Simulation summary

Formula & Symmetry & Case & expt. & Method & Remark & Result \\
\hline
Sc₄InN₅ & #71 & -0.75% biaxial strain parallel to (100) & - & DFT-PBEsol & doubtful: the differences between the cells may be largely numerical noise or rounding & electron effective mass 0.29 m_e \\
Cs₃RbLi₂In₂Br₁₂ & #160 & - & - & PET-MAD-S 1.6 (machine-learned potential) & - & lowest optical phonon at the zone centre (negative if imaginary) -25.62 cm⁻¹ \\
calcium diazenide & #139 & - & - & DFT-r2SCAN & - & volume 12.7 Å³/atom \\
GaSc₃O₆ & #148 & at 12 GPa & - & DFT-PBE & - & volume 11.1 Å³/atom \\
Pt₃Zn₃SnSb & #25 & - & - & DFT-PBE & - & formation energy -0.23 eV/atom \\
rocksalt tin antimonide & #225 & +2.4% biaxial strain parallel to (001) & unstrained SnSb (Fm-3m): volume = 28.79 Å³/atom (diffraction) & r2SCAN+rVV10 & - & volume 29.7 Å³/atom \\
TiTaNb2Co8 & R3m & +3% biaxial strain in the (0001) plane & - & WC & - & density of states within about 0.4 eV of the Fermi level 1.560 states/eV per atom \\
breithauptite (nickel antimonide) & - & +1.5% biaxial strain parallel to (0001) & - & TPSS & - & density of states within about 0.2 eV of the Fermi level 0.603 states/eV per atom; mean Fermi velocity 6.024 10⁵ m/s \\
YAl₄N₅ & #166 & - & - & DFT-PBEsol & - & electron effective mass 0.46 m_e \\
WReS₃Se & #156 & - & - & PBE+D3(BJ) & - & density of states within about 0.2 eV of the Fermi level 0.464 states/eV per atom; spin polarisation near the Fermi level 18.92 %; largest spin moment on one atom 0.445 μB \\
LaYTi₂O₆ & #123 & - & - & DFT-r2SCAN & - & calculated band gap 0.00 eV \\
CdZrCSe & #156 & +2% axial strain in the [0001] direction & - & DFT (LDA) & - & energy relative to the unstrained cell 2.042 meV/atom; uniaxial stress, positive in tension 1.487 GPa \\
vacancy-ordered double perovskite cesium hexachlorotitanate & - & at 6 GPa & - & GW (G0W0 from PBEsol) & - & calculated smallest direct gap 4.398 eV \\
M'-yttrium tantalate & - & +1.6% biaxial strain parallel to (001) & unstrained YTaO4 (P2/c): band gap = 5.1 eV (powder, absorption edge and luminescence excitation) & HSE06@PBE & - & calculated band gap 6.00 eV \\
Mn₂PtPd₅ & #123 & +1.6% biaxial strain parallel to (110) & - & WC & - & density of states within about 0.2 eV of the Fermi level 1.060 states/eV per atom; spin polarisation near the Fermi level 5.99 %; largest spin moment on one atom 3.882 μB \\
pyrite-type ruthenium disulfide & - & -3% axial strain in the [111] direction & unstrained RuS2 (laurite, Pa-3): density = 6.22 g/cm³ (from X-ray cell); unstrained RuS2 (pyrite, Pa-3): a = 5.6 Å (298 K, X-ray diffraction) & DFT-PBE & - & lattice constant a 5.622 Å; density 6.180 g/cm³; mean distance to the nearest neighbour 2.247 Å; shortest distance from Ru to its first shell of neighbours 2.334 Å; longest distance from Ru to its first shell of neighbours 2.377 Å; mean transverse strain 0.856 % \\